monoclinic Cu₂Mg₇O₁₀ (C2/m, monoclinic), pH: 13 by a Pourbaix diagram (r2SCAN+rVV10, with tabulated energies of ions and oxides) => Gibbs free energy relative to the stable Pourbaix phases at 1.6 V and pH 13 0.10 eV/atom, fraction of non-O, non-H atoms dissolved or released as gas at pH 13 and 1.6 V 0.0 %, Pilling–Bedworth ratio for the O-containing solids formed at pH 13 and 1.6 V 1.8